Q: What does DFT-r2SCAN give for monoclinic AgLiO2 (C2/m)?
A: The heat of formation is -0.9 eV/atom.

Q: What does DFT (LDA) give for La6InAgZn4 (I4/mmm) (remark: doubtful: it includes the strain energy of another functional's geometry)?
A: The heat of formation is -0.3 eV/atom.

Q: What does DFT-PBEsol give for rhombohedral Al3In2P2Sb3 (R3m)?
A: The heat of formation is -0.1 eV/atom.

Q: What does DFT-HSE06 give for rhombohedral Cd4S4SnTe (R3m)?
A: The heat of formation is -0.5 eV/atom.

Q: What does DFT-PBEsol give for Ga2Al2PSb3 (Fmm2)?
A: The heat of formation is -0.2 eV/atom.

Q: What does WC give for LiIn3 (I4/mmm)?
A: The heat of formation is -0.2 eV/atom.

Task: estimate the DFT (LDA) result for Mg2PdH4 (I4/mmm) (remark: doubtful: it includes the strain energy of another functional's geometry).
Answer: heat of formation -0.3 eV/atom

Task: estimate the SCAN+rVV10 result for hexagonal BiSeCl (bismuth selenochloride) (P6_3mc).
Answer: heat of formation -0.7 eV/atom

Q: What does PET-OMAD-S (machine-learned potential) give for rhombohedral C4HfSi3 (R3m)?
A: The heat of formation is -0.1 eV/atom.

Q: What does PET-OMAD-S (machine-learned potential) give for tetragonal Ga2PdPtSr (I-4m2) (remark: doubtful: it relaxed to a cell whose proportions differ from the given one's by over 8%)?
A: The heat of formation is -0.8 eV/atom.

Task: estimate the DFT-r2SCAN result for tetragonal F5PdRb2 (P4/mmm).
Answer: heat of formation -2.3 eV/atom

Q: What does DFT-r2SCAN give for rhombohedral AlW3Zr2 (R-3m)?
A: The heat of formation is -0.2 eV/atom.

Task: estimate the rev-vdW-DF2 result for InSn3 (I4/mmm).
Answer: heat of formation 0.0 eV/atom

Experimentally, AgInTe2 (I-42d) has a formation enthalpy of -115.1 kJ/mol (powder, 298 K, solid-state EMF at 420-489 K).
Task: estimate the DFT (LDA) result for tetragonal AgInTe2 (silver indium telluride) (I-42d).
Answer: heat of formation -0.2 eV/atom

Task: estimate the DFT (LDA) result for orthorhombic Ir2NiPt (Pmmm) (remark: doubtful: it includes the strain energy of another functional's geometry).
Answer: heat of formation 0.1 eV/atom

Task: estimate the DFT-PBEsol result for rhombohedral Pb3SSe3Sn (R3m).
Answer: heat of formation -0.5 eV/atom

Experiment gives ZrS2 (trigonal, P-3m1) a formation enthalpy of -569 kJ/mol.
Task: estimate the PET-OMAD-S (machine-learned potential) result for cubic ZrS2 (zirconium(IV) sulfide) (Fd-3m).
Answer: heat of formation -1.6 eV/atom

Task: estimate the DFT-HSE06 result for CHf2S MAX phase (remark: doubtful: it includes the strain energy of another functional's geometry).
Answer: heat of formation -1.5 eV/atom

Experimentally, NbNi (phase not stated) has a formation enthalpy of -45.2 kJ/mol, or -0.234 eV/atom.
Q: What does DFT-HSE06 give for NbNi (Cmcm) (remark: doubtful: it includes the strain energy of another functional's geometry)?
A: The heat of formation is -0.1 eV/atom.

Q: What does RPA@r²SCAN give for trigonal AsBrSe (P3m1) (remark: doubtful: it includes the strain energy of another functional's geometry)?
A: The heat of formation is -0.3 eV/atom.

Q: What does AM05 give for tetragonal GaIn5P6 (P-4m2) (remark: doubtful: it includes the strain energy of another functional's geometry)?
A: The heat of formation is -0.2 eV/atom.

Task: estimate the DFT-r2SCAN result for tetragonal BaGe2LaRu2 (P4mm).
Answer: heat of formation -0.6 eV/atom

Task: estimate the DFT-HSE06 result for orthorhombic C2NVW2 (Amm2).
Answer: heat of formation -0.5 eV/atom

Task: estimate the DFT-r2SCAN result for monoclinic ClF2K (C2/m).
Answer: heat of formation -1.8 eV/atom

Q: What does DFT-r2SCAN give for cubic AlCoIrZr (F-43m)?
A: The heat of formation is -0.8 eV/atom.

Task: estimate the DFT-PBEsol result for trigonal Ba2CaTe3 (P-3m1).
Answer: heat of formation -1.7 eV/atom

Q: What does DFT-HSE06 give for Ba2TiTaO6 (Fm-3m) (remark: doubtful: it includes the strain energy of another functional's geometry)?
A: The heat of formation is -3.2 eV/atom.

Task: estimate the MS1 result for Mn2Ni3Ag (P4/mmm).
Answer: heat of formation -0.1 eV/atom

Task: estimate the OFR2 result for orthorhombic CuPt2Ta (Pmmm).
Answer: heat of formation -0.5 eV/atom

Q: What does r²SCAN-L give for CsNaZnO2 (C2/c)?
A: The heat of formation is -1.5 eV/atom.

Task: estimate the r²SCAN+D3(BJ)-ATM result for Cu2ZnGeS2Se2 (Fmm2).
Answer: heat of formation -0.5 eV/atom

Q: What does vdW-DF3-opt1 give for monoclinic Al3S4SbSe2 (Cm)?
A: The heat of formation is -0.8 eV/atom.